DFT results

Crystal; Symmetry; Theory; Remark; Result; measured
L12 CrPt3; Pm-3m; PBEsol; -; "electronic DOS in a window of about ±0.2 eV centered on the Fermi energy 1.178 states/eV per atom; average Fermi velocity 3.251 10⁵ m/s; spin polarization around the Fermi energy 56.55 %; max. atomic spin moment ms 2.693 μ_B"; ordered moment 2.88 μB (for Cr, polarized neutron diffraction)
WHfMoO6; P312; PBEsol+SOC; doubtful; "electronic DOS in a window of about ±0.2 eV centered on the Fermi energy 0.648 states/eV per atom; max. atomic spin moment ms 0.086 μ_B; largest single-atom μ_orb (magnitude) 0.003 μ_B"; -